Crystal	Symmetry	System	Theory	Remark	Result	measured
ordered Mg0.5CdZn0.5SO	Amm2	-	SevenNet-l3i5 (machine-learned potential)	-	formation energy -1.15 eV/atom	-
Ru2NiCu	R-3m	-	PBEsol	-	calculated band gap 0.00 eV	-
In4Se3S	P3m1	Ga substituting for In (site 2 of 4), 1 in 16	HSE06@PBE	-	calculated widest gap near the Fermi level 1.006 eV; calculated gap between filled and empty levels 1.006 eV	-
MgS3Te3Zn5	Pm	Zn-site Li (site 2 of 5), 1 in 10	PBEsol	-	substitution energy -0.28 eV	-
ilmenite-type GeO3Zn	R-3	Ge-site In, 1 in 8	PW91	doubtful: it includes the strain energy of another functional's geometry	substitution energy 2.40 eV	-
AuCu3	R-3m	(11-20) surface, 4.0 Å film	PBEsol	-	mean distance to the nearest neighbour 2.475 Å; distance between the film's outermost nuclei 2.898 Å; shortest distance between two atoms 2.336 Å	-
WMoSe4	Pmmn	sheet, 1 layer	PBE0@PBE	-	calculated smallest direct gap 2.699 eV	bulk WMoSe4 (alloy, P63/mmc): smallest direct gap = 1.6 eV (80 K, reflectance)
Al2GaN4Y	C2/m	(010) surface, 7.7 Å film	HSE06	-	electron affinity 4.03 eV	-
Co	Fm-3m	(110) surface, 16.2 Å film	PBE	-	density of states within about 0.2 eV of the Fermi level 1.181 states/eV per atom; spin polarisation near the Fermi level -73.00 %; largest spin moment on one atom 1.871 μB	-
LuSi2TaO8	I-4	neutral Si vacancy (site 1 of 2), 24-atom cell	HSE06@PBE	-	calculated widest gap near the Fermi level 3.057 eV; calculated gap between filled and empty levels 2.420 eV; net spin moment of the cell 4 μB; largest spin moment on one atom 0.436 μB	-
beta-GaSe	-	two-dimensional (2D) nanosheet, 2 layers	PET-OMat-S+D3(BJ) (machine-learned potential)	-	cleavage energy 0.30 J/m2	-
AsCaP2	C2/m	-	TPSS	doubtful: it includes the strain energy of another functional's geometry	energy of mixing from CaAs3 and CaP3 in the C2/m structure 35.48 meV/atom	-
AlN4Sc2Y	P2/m	neutral Sc-site vacancy (site 2 of 2), 32-atom cell, from the pure elements	PBEsol	doubtful: the cell's symmetry or starting geometry may have kept it from a lower structure	formation energy 7.91 eV	-
ScAlN2	Cm	(010) surface, 15.4 Å film	rev-vdW-DF2	doubtful: it includes the strain energy of another functional's geometry	surface energy 1.84 J/m2	-
C49 HfSi2	-	-	r2SCAN	-	density of states within about 0.2 eV of the Fermi level 0.216 states/eV per atom	-
NbS4W	Cm	-	PBE+D3(BJ)	-	mean spacing of the layers 5.877 Å	-